- hcp Tm (space group P63/mmc): DFT (PBEsol) (remark: 4f moments left out) spin magnetic moment μS on the thulium atom 0.00 μ_B [expt.: ordered moment 7 μB (hexagonal, for Tm, neutron diffraction)]
- alpha-InCuSe2: vdW-DF-cx cell length a 5.791 angstrom, c lattice constant 11.663 angstrom [expt.: a = 5.785, c = 11.56 Å (chalcopyrite, 298 K)]
- rhombohedral Bi2Te3 (space group R-3m): OFR2 atomic volume 35 A^3/atom [expt.: volume 33.95 Å³/atom (diffraction)]
- CdNa2Ge2S6 (space group Cc): revPBE (remark: it relaxed far from the starting structure) atomic volume 29 A^3/atom [expt.: volume 23.93 Å³/atom (293 K, diffraction)]
- monoclinic Ga2S3: hybrid DFT (HSE06) maximum phonon frequency at Γ with the non-analytical term correction 437 cm⁻¹ [expt.: Ga2S3 (γ, F-43m): zone-centre LO phonon 10.8 THz (298 K, infrared reflectivity)]
- schafarzikite (FeSb2O4): DFT (PBE) (remark: in its own antiferromagnetic order) net magnetization 0.0 μB per atom
- NbBr5 (space group P-1), structure relaxed with r2SCAN+rVV10: DD-RSH-CAM with spin-orbit coupling theoretical minimum direct band gap 3.15 eV
- hexagonal La2O3 (space group P-3m1): rev-vdW-DF2, Reuss's bound, as under hydrostatic pressure compression modulus 113 GPa [expt.: bulk modulus 102 GPa (powder, high-pressure X-ray diffraction)]
- UO2 (space group Fm-3m): hybrid DFT (HSE06) cell length a 5.458 angstrom [expt.: a = 5.469 Å (fluorite type)]
- C16 Zr2Ni (space group I4/mcm): r2SCANh net magnetization 0.0 μB per atom
- wolframite-type MnMoO4 (space group P2/c): r2SCANh cell length a 4.774 angstrom, b 5.744 angstrom, c lattice constant 4.932 angstrom, β 90.55 °
- ferroelectric NbLiO3 (space group R3c): rVV10 compression modulus 114 GPa [expt.: bulk modulus 112 GPa]
- VCsO3 (space group Pbcm): vdW-DF2 theoretical minimum direct band gap 2.88 eV
- A15 IrNb3: SCAN longitudinal sound speed cl 5.80 km s⁻¹, S-wave velocity VS 3.10 km s⁻¹, Debye temperature (ΘD) 398 K [expt.: Debye temperature 409 K (polycrystal, calorimetric, low-temperature specific heat)]
- Na2Ti3O7 (space group P21/m): DFT (PBEsol) cell length a 8.551 angstrom, b 3.784 angstrom
- wurtz-stannite MgCu2SiS4: optB88-vdW atomic volume 19 A^3/atom [expt.: volume 18.83 Å³/atom (293 K, diffraction)]
- InGdBa2Te5 (space group Cmc21): vdW-DF3-opt2 ΔEf -1.3 eV atom⁻¹
- O'3-NiNaO2 (space group C2/m): r2SCAN+D4 cell length a 5.320 angstrom, b 2.818 angstrom, c lattice constant 5.532 angstrom, β 110.84 ° [expt.: a = 5.321, b = 2.844, c = 5.582 Å (powder diffraction, on the paper's own axes)]
- alpha-TeO2 (space group P41212): revTPSS ΔEf -1.0 eV atom⁻¹ [expt.: formation enthalpy -77.58 kcal/mol (291 K)]
- Rh2Si (space group Pnma): DFT (PBE) cell length a 5.476 angstrom, b 3.958 angstrom, c lattice constant 7.431 angstrom [expt.: a = 5.41, b = 3.93, c = 7.38 Å (X-ray diffraction, on the paper's own axes)]
- NaCl-type KI: optB86b-vdW C33 34.2 GPa, C44 3.6 GPa, C66 3.6 GPa [expt.: C44 3.64 GPa (ultrasonic pulse technique)]
- AlNb2C MAX phase (space group P63/mmc): r2SCAN+D4 compression modulus 188 GPa [expt.: bulk modulus 209 GPa (diamond-anvil cell X-ray diffraction)]
- Mn2Mo3O8 (space group P63mc): PBE+D3 (remark: D3 may have made this false) spin magnetic moment μS on the manganese atom 3.87 μ_B, spin magnetic moment μS on the molybdenum atom 0.01 μ_B [expt.: ordered moment 4.2 μB (for Mn, 2 K, neutron powder diffraction)]
- Yb2CdS4 (space group Fd-3m): DFT (PBEsol) ΔEf -1.4 eV atom⁻¹
- spinel LiTi2O4 (space group Fd-3m): SCAN net magnetization 0.1 μB per atom
- bütschliite K2CaC2O6: r2SCAN0 C33 56.4 GPa, C44 14.8 GPa, C66 45.5 GPa
- C15 Pt2Ce: DFT (PBEsol) net magnetization 0.2 μB per atom
- fluorite CaF2: LAK ΔEf -4.3 eV atom⁻¹ [expt.: formation enthalpy -1225.9 kJ/mol (298 K)]
- rock-salt NaI: AM05 longitudinal sound speed cl 2.62 km s⁻¹, S-wave velocity VS 1.50 km s⁻¹, Debye temperature (ΘD) 151 K [expt.: longitudinal speed of sound 2.72 km/s (298 K), transverse speed of sound 1.518 km/s (NaCl structure, polycrystal, derived from elastic constants and density, VRH average), Debye temperature 156.1 K (rock salt, from elastic constants)]
- K2Ce(PO4)2 (space group I41/amd), on the r2SCAN structure: LAK theoretical minimum direct band gap 1.85 eV [expt.: K2Ce(PO4)2 (P21/c): band gap 2.46 eV (optical absorption)]
- Ba3ThSe7 (space group Imm2): hybrid DFT (HSE06) atomic volume 32 A^3/atom
- CuBiOSe (space group P4/nmm): AM05 compression modulus 84 GPa [expt.: bulk modulus 83 GPa (powder, synchrotron XRD in diamond anvil cell)]